DFT results

At the PBE+D3(BJ) level, LiCd2 (P6/mmm) shows a calculated band gap of 0.00 eV.

At the DFT (PBE) level, CsKI2 (P-3m1) shows a calculated band gap of 3.76 eV.

According to DFT (PBE), GeSiN2O (Cc) has a calculated band gap of 3.58 eV.

According to DFT (r2SCAN), K3NaO2 (Pn-3m) (at 4 GPa) has a calculated band gap of 2.21 eV.

Experimentally, Al0.75Ga0.25N (alloy, wurtzite, P63mc) has a band gap of 5.25 eV (film, 300 K, deep-UV photoluminescence). At the HSE06@PBE level, GaAl3N4 (Cm) (+1% biaxial strain in the (001) plane, other dimensions held) shows a calculated band gap of 4.66 eV.

At the PBE0@PBE level, AlInGa4As6 (Cm) (+1.2% biaxial strain in the (001) plane) shows a calculated band gap of 1.70 eV.

According to rSCAN, W2MoSi6 (C222) (at 10 GPa) has a calculated band gap of 0.00 eV.

At the DFT (PBE) level, Ni3WO6 (R3) shows a calculated band gap of 0.78 eV.

According to DFT (PBEsol), TiVO4 (Pnc2) (-2% uniaxial strain along [001]) has a calculated band gap of 0.00 eV.

According to DFT-LDA, HfWO5 (Pm) (+2.25% uniaxial strain along [100]) has a calculated band gap of 0.73 eV.

At the DFT (PBEsol) level, NbZn (P4/mmm) shows a calculated band gap of 0.00 eV.

At the RPBE level, Pt3Zn3Sn2 (R3m) shows a calculated band gap of 0.00 eV.

According to HSE06@PBE, BiSbTe3 (Pmc21) has a calculated band gap of 0.75 eV.

At the DFT-LDA level, GeBiGaTe4 (R3m) (+1% biaxial strain in the (0001) plane) shows a calculated band gap of 0.00 eV.

As measured, unstrained Ga2PAs (alloy, F-43m) has a band gap of 2.0 eV (300 K). At the DFT-LDA level, Ga2PAs (P3m1) (-0.8% uniaxial strain along [0001]) shows a calculated band gap of 0.59 eV.

In experiments on In0.5Ga0.5N (alloy, wurtzite, P63mc), the band gap is 1.75 eV (film, 295 K, optical absorption). At the hybrid DFT (HSE06) level, InGaN2 (R3m) shows a calculated band gap of 1.03 eV.

According to HSE06@PBE, lithium formate monohydrate (LiCH3O3) (-1.5% biaxial strain in the (001) plane, other dimensions held) has a calculated band gap of 7.21 eV.

At the mBJ level, HfZrTi2O8 (C222) shows a calculated band gap of 3.17 eV.

According to hybrid DFT (HSE06), SnC (P63mc) has a calculated band gap of 1.76 eV.

At the DFT-LDA level, IrCo3 (P-6m2) (+2% biaxial strain in the (0001) plane, other dimensions held) shows a calculated band gap of 0.00 eV.

At the RPBE level, Zr3S (P6_322) shows a calculated band gap of 0.00 eV.

According to PBE0@PBE, Sr2AlNbO6 (strontium aluminum niobate) (P4/mmm) (-0.8% biaxial strain in the (001) plane) has a calculated band gap of 3.18 eV.

According to DFT (PBE), Ni2OS (P3m1) has a calculated band gap of 0.00 eV.

At the PBE0@PBE level, GaAlB2N4 (P-6m2) shows a calculated band gap of 4.37 eV.